DFT results

r²SCAN+rVV10 gives Zn4As2Se (space group R3m, No. 160) a density ρ of 5.61 g/cm^3, an energy relative to competing phases of 42 meV/atom, a cohesion energy of 2.56 eV/atom and a density of states at the Fermi energy of 0.04 per eV per atom.

r2SCAN gives CaCuSF (space group P4/nmm) a total magnetic moment per atom of 0.00 μ_B/atom.

r2SCAN predicts that Ga3Si5 (space group P-3m1, No. 164) (no spin) has a formation energy from the elements of 0.07 eV/atom.

r²SCAN+rVV10 gives TiCoNi2Sb4 (space group P-3m1) a density ρ of 8.26 g/cm^3, an energy relative to competing phases of 119 meV/atom, a cohesion energy of 4.14 eV/atom and a density of states at the Fermi energy of 0.62 per eV per atom.

r2SCAN predicts that BiY2Se (space group P6_3/mmc, No. 194) has a density ρ of 6.98 g/cm^3, a cohesion energy of 4.80 eV/atom and a density of states at the Fermi energy of 0.48 per eV per atom.

r²SCAN+U predicts that FeOCl (space group Pmmn) has an average volume per atom of 17.1 Å³/atom. Experimentally, FeOCl (Pmmn) has a volume of 16.47 Å³/atom (diffraction).

r2SCAN predicts that the (301) face of Co8Si (space group I4/mmm, No. 139) has a surface energy per unit area of 2.12 J/m2.

r²SCAN+DMFT at 600 K with a fixed double counting gives Al3VC3 (space group R3m, No. 160) (double counting: fixed, bands: r2scan, kelvin: 600) a magnetic-ion share of the DMFT DOS at the gap edge where that share is smaller (0 if gapless or if a wide band sets the gap) of 0.00 %.

r²SCAN+rVV10 predicts that AuCuFe2P2 (space group P2_1/m, No. 11) has a density ρ of 9.68 g/cm^3, an energy relative to competing phases of 291 meV/atom, a cohesion energy of 4.20 eV/atom and a density of states at the Fermi energy of 0.43 per eV per atom.

r²SCAN+rVV10 gives ZnIn2SnSb4 (space group I-4) an average volume per atom of 32.8 Å³/atom.

r2SCAN predicts that the (105) face of Sc2Cd2Ba3P2O5 (space group I4/mmm, No. 139) (remark: may be polar) has a surface energy per unit area of 0.95 J/m2.

r²SCAN+rVV10 gives RhVS4 (space group Pnma) a formation energy from the elements of -0.77 eV/atom.

r2SCAN predicts that Co5Mn2Ca (space group R3m, No. 160) (remark: the magnetic order is undecided) has a maximum local magnetic moment of 3.49 μ_B, a net magnetization of 0.00 T, a magnitude of the spin polarization at the Fermi level of 0.00 % and an energy gain of the FM state over the most stable alternative spin configuration of -1 meV per magnetic atom.

r2SCAN gives the (010) face of Ag2BaTe2O8 (space group C2, No. 5) (remark: perhaps lowered by a distortion) a surface energy per unit area of 0.54 J/m2.

r²SCAN+U predicts that Cr2GeO5 (space group P-1, No. 2) has an average volume per atom of 9.9 Å³/atom.

r2SCAN gives Sc2PdBaO6 (space group C2/m, No. 12) an average volume per atom of 15.7 Å³/atom.

r2SCAN gives TiZr2O6 (space group I4_1/amd, No. 141) a total magnetic moment per atom of 0.00 μ_B/atom.

r2SCAN gives InGe2 (space group P-3) a formation energy from the elements of 0.03 eV/atom.

r²SCAN+rVV10 predicts that Ti3NbP5 (space group P3m1) has a density ρ of 4.57 g/cm^3, a cohesion energy of 5.43 eV/atom and a density of states at the Fermi energy of 0.666 per eV per atom.

r2SCAN gives La4BiO4I (space group Cmmm) a calculated smallest direct band-gap energy E_g,dir of 1.87 eV.

r²SCAN+rVV10 gives SnY2Se4 (space group Cmc2_1, No. 36) a formation energy from the elements of -1.68 eV/atom.

r2SCAN gives InCuBa2S4 (space group P2_1/m, No. 11) a calculated band-gap energy of 1.49 eV.

r2SCAN gives Y3V4Ni2 (space group Fddd) a formation energy from the elements of 0.05 eV/atom.

r2SCAN gives AlInSi2S6 (space group R3, No. 146) a total magnetic moment per atom of 0.00 μ_B/atom.